Computed values

Formula & Symmetry & Case & measured & Functional & Remark & Result \\
\hline
L10 AuAg & P4/mmm & +3% uniaxial strain along [100] & - & PBE+D3(BJ) & without LO-TO splitting & top optical phonon 171 cm-1 \\
Cs₂FCl & R3̄m & - & - & vdW-DF-cx & - & shear modulus (Hill average) 9.59 GPa; Young's modulus (Hill average) 25.00 GPa; elastic constant C11 30.29 GPa; elastic constant C12 13.26 GPa; elastic constant C13 18.01 GPa \\
silicon(IV) oxide (SiO₂) & C2/c & +1.6% biaxial strain in the (010) plane, other dimensions held & unstrained SiO2 (phase not stated): band gap = 9.1 eV (298 K) & PBE & - & theoretical band gap 5.44 eV \\
Fe₄Ni & R3̄m & - & - & MACE-MPA-0 (machine-learned potential) & - & volume 11.8 Å³/atom \\
GeSi₃O₈ & Cmmm & +0.8% biaxial strain in the (001) plane & - & TPSS & - & theoretical band gap 3.69 eV \\
CuPt-ordered Ga2PAs & R3m & - & GaP0.5As0.5 (alloy, F-43m): band gap = 2.05 eV & HSE06 & - & theoretical band gap 1.59 eV \\
Ce2AuO4 & I4/mmm & - & - & WC & doubtful: it includes the strain energy of another functional's geometry & energy of formation -2.37 eV/atom \\
defect chalcopyrite cadmium indium telluride & - & - & volume = 34.10 Å³/atom (diffraction) & AM05 & - & volume 35.5 Å³/atom \\
zinc-blende CdTe & F-43m & +2.4% uniaxial strain along [110], other dimensions held & unstrained CdTe (zinc blende, F-43m): band gap = 1.5 eV & revPBE+D3(BJ) & - & theoretical smallest direct gap 0.665 eV \\
Ba3ZrNb2O9 & P-3m1 & - & - & MACE-MPA-0 (machine-learned potential) & - & lowest optical phonon at the zone centre (negative if imaginary) 81.17 cm⁻¹ \\
Ti₃GeO₈ & Cm & +3% biaxial strain in the (100) plane & - & GFN1-xTB (tight binding) & doubtful: it relaxed to a cell whose proportions differ from the given one's by over 8% & volume 10.6 Å³/atom \\
YAl3N4 & Pm-3m & - & - & PBEsol & - & volume 10.3 Å³/atom \\
HfPtS₄ & P2/m & - & - & r2SCAN+rVV10 & - & theoretical smallest direct gap 1.128 eV \\
LaAgBiSb & P4/nmm & - & - & MACE-MPA-0 (machine-learned potential) & - & shear modulus (Hill average) 29.35 GPa; Young's modulus (Hill average) 75.77 GPa; elastic constant C11 105.3 GPa; elastic constant C12 49.41 GPa; elastic constant C13 44.02 GPa; elastic constant C33 71.09 GPa \\
α-tungsten diphosphide & - & +1.6% uniaxial strain along [010] & unstrained WP2 (Cmc21): band gap = 0 eV (a metal, no gap) & PBE & - & theoretical band gap 0.00 eV \\
TlKPb₂I₆ & P4/mmm & on the lattice of CsKPb2I6 & - & MACE-MPA-0 (machine-learned potential) & - & lowest optical phonon at the zone centre (negative if imaginary) -39.85 cm⁻¹ \\